DFT results

compound & symmetry & case & method & remark & result & observed \\
\hline
ZnMgSiO$_{4}$ & C2/m, No. 12 & neutral magnesium vacancy (site 1 of 2), 28-atom cell, μ$_{i}$ = μ$_{i}$(pure element) & HSE06 & doubtful: it includes the strain energy of another functional's geometry & defect formation enthalpy ΔH$_{f}$ 9.75 eV & - \\
MoTa$_{8}$ (100) surface & I4/mmm, No. 139 & 14.7 Å thick layer & PBEsol & - & surface energy σ 2.81 J m-2 & - \\
GaO (gallium monoxide) & Imm2, No. 44 & (110) face, 5.8 Å thick layer & PET-OMAD-S (machine-learned potential) & - & surface energy σ 1.82 J m-2 & - \\
Zr2WMoS8 & Pm & Ta substituting for Zr (site 2 of 2), 1 in 8 & r2SCAN & doubtful: it includes the strain energy of another functional's geometry & substitution energy E$_{sub}$ 0.59 eV & - \\
BSF & Amm2, No. 38 & bromine atom occupying a sulfur lattice site, substituted fraction x = 1/8 & rVV10 & doubtful: the moment doesn't fit the electron count, so bands are partly filled on this k-mesh & total magnetic moment per cell 0.593 Bohr magnetons; largest atomic spin magnetic moment 0.040 Bohr magnetons & - \\
OsCs$_{2}$O$_{2}$Cl$_{4}$ (100) surface & I4/mmm, No. 139 & 3.6 Å thick layer & PBEsol & - & surface energy σ 0.14 J m-2 & - \\
MoTe2 & P21/m & sheet, 1 layer & HSE06+D3(BJ) & - & work function Φ 4.62 eV & MoTe2 (1T' (monoclinic), P21/m): work function 4.5 eV (film, UPS) \\
Au$_{4}$Y$_{2}$MgCa & R$\bar{3}$m, No. 166 & zirconium atom occupying a calcium lattice site, substituted fraction x = 1/4 & vdW-DF2 & doubtful: it includes the strain energy of another functional's geometry & substitution energy E$_{sub}$ 1.19 eV & - \\
GaRuSc & P$\bar{6}$2m, No. 189 & neutral gallium vacancy (next to 3 Ru and 6 Sc), 27-atom cell, μ$_{i}$ = μ$_{i}$(pure element) & r2SCAN & - & defect formation enthalpy ΔH$_{f}$ 2.16 eV & - \\
Cs2BaI4 & C2/m & - & PBEsol & - & compression modulus 10 GPa & - \\
Al$_{2}$Ta$_{4}$ZrHfC$_{8}$ & P1, No. 1 & - & LDA & doubtful: it includes the strain energy of another functional's geometry & formation energy referenced to the P1 phases of HfTa$_{2}$AlC$_{4}$ and ZrTa$_{2}$AlC$_{4}$ 0.240 meV/atom & - \\
Y$_{3}$LaO$_{6}$ & R3, No. 146 & hafnium atom occupying a lanthanum lattice site, substituted fraction x = 1/4 & r2SCAN-L & - & total magnetic moment per cell 0.999 Bohr magnetons; largest atomic spin magnetic moment 0.361 Bohr magnetons & - \\
Rh$_{4}$MgSr$_{2}$Ge$_{3}$ & P$\bar{4}$m2, No. 115 & neutral antisite germanium on the rhodium sublattice (site 2 of 3), supercell size: 30 atoms & r2SCAN+SOC & - & D(E) averaged from about 0.4 eV below to about 0.4 eV above E$_{F}$ 0.441 states/eV per atom & - \\
ZnBeGe$_{2}$As$_{4}$ (100) surface & I$\bar{4}$, No. 82 & 8.3 Å thick layer & r2SCAN+D3(BJ)-ATM & - & valence band maximum below the vacuum level 5.14 eV & - \\
In$_{8}$PAs$_{7}$ & Pmm2, No. 25 & silicon atom occupying an arsenic lattice site (site 5 of 5), substituted fraction x = 1/14 & r2SCAN+rVV10 & - & substitution energy E$_{sub}$ 1.76 eV & - \\
SiSn & I$\bar{4}$m2, No. 119 & gallium atom occupying a tin lattice site (next to 4 Sn), substituted fraction x = 1/25 & r2SCAN & - & D(E) averaged from about 0.4 eV below to about 0.4 eV above E$_{F}$ 0.110 states/eV per atom & - \\
Y2Pt4CuGe3 & P-4m2 & - & LDA & - & D(E) averaged from about 0.4 eV below to about 0.4 eV above E$_{F}$ 0.546 states/eV per atom & - \\
Al$_{2}$CuTi & R$\bar{3}$m, No. 166 & - & EAM (force field) & without LO-TO splitting & ω$_{max}$(Γ) 294 1/cm & - \\
AlGaCu$_{2}$Se$_{4}$ & I$\bar{4}$2m, No. 121 & bromine atom occupying a selenium lattice site, substituted fraction x = 1/16 & PBEsol & doubtful & total magnetic moment per cell 0.428 Bohr magnetons; largest atomic spin magnetic moment 0.088 Bohr magnetons & - \\
Ga$_{7}$Te$_{10}$ & R32, No. 155 & - & BEEF-vdW & doubtful: it includes the strain energy of another functional's geometry & ΔH$_{f}$ -0.33 eV/atom & formation enthalpy -958 kJ/mol (relying on a tabulated enthalpy of Ga₂Te₃, at 298 K, by the electromotive force method) \\
Y$_{2}$GeMoO$_{8}$ & I$\bar{4}$, No. 82 & lanthanum atom occupying an yttrium lattice site (site 2 of 2), La doping level: 10% & HSE06 & - & computed largest energy gap near the Fermi level 3.937 eV; computed energy gap between occupied and unoccupied states 3.937 eV & - \\
Au (gold) & - & - & MGGAC & - & D(E) averaged from about 0.4 eV below to about 0.4 eV above E$_{F}$ 0.272 states/eV per atom & - \\
Al$_{6}$Ag$_{6}$La & C2/m, No. 12 & neutral interstitial lanthanum, 26-atom cell, μ$_{i}$ = μ$_{i}$(pure element) & r2SCAN & - & defect formation enthalpy ΔH$_{f}$ 4.15 eV & - \\
Ge5Si3C2 & Imm2 & (010) surface, 7.3 Å film & r2SCAN+SOC & doubtful: it includes the strain energy of another functional's geometry & surface energy σ 1.02 J m-2 & - \\
VMoS$_{3}$Se & Cm, No. 8 & sheet, 1-layer-thick film & rVV10 & doubtful & work function Φ 6.02 eV & - \\
LaLuO$_{3}$ (lanthanum lutetium oxide) & P3m1, No. 156 & (11$\bar{2}$0) face, 7.5 Å thick layer & LDA & - & E$_{vac}$ − E$_{CBM}$ 1.71 eV & - \\
In$_{2}$Ca$_{6}$O & Fm$\bar{3}$m, No. 225 & sulfur atom occupying an oxygen lattice site, substituted fraction x = 1/4 & PBEsol & doubtful & D(E) averaged from about 0.4 eV below to about 0.4 eV above E$_{F}$ 0.716 states/eV per atom & - \\
Cr$_{2}$Sc$_{2}$CSi$_{2}$ & C2/m, No. 12 & - & HISS & - & D(E) averaged from about 0.2 eV below to about 0.2 eV above E$_{F}$ 0.186 states/eV per atom & - \\
CoCeC$_{2}$ (010) surface & Cc, No. 9 & 10.4 Å thick layer & r2SCAN+rVV10 & - & D(E) averaged from about 0.2 eV below to about 0.2 eV above E$_{F}$ 1.291 states/eV per atom & - \\
GaPt$_{3}$O$_{8}$ & R$\bar{3}$m, No. 166 & germanium atom occupying a gallium lattice site, substituted fraction x = 1/4 & BEEF-vdW & - & D(E) averaged from about 0.4 eV below to about 0.4 eV above E$_{F}$ 0.574 states/eV per atom & - \\
Be$_{2}$MgN$_{2}$ (10$\bar{1}$1) surface & P$\bar{3}$m1, No. 164 & 6.8 Å thick layer & PBEsol+D3 & - & valence band maximum below the vacuum level 4.31 eV & - \\
In$_{4}$PAs$_{3}$ & Pm, No. 6 & selenium atom occupying a phosphorus lattice site, substituted fraction x = 1/4 & r2SCAN & - & cell parameter a 6.993 angstrom; lattice constant b 4.329 angstrom; cell length c 7.487 angstrom; average distance from the impurity site to the 4 nearest atoms 2.762 angstrom; per-atom volume change ΔV/V$_{0}$ 2.058 % & - \\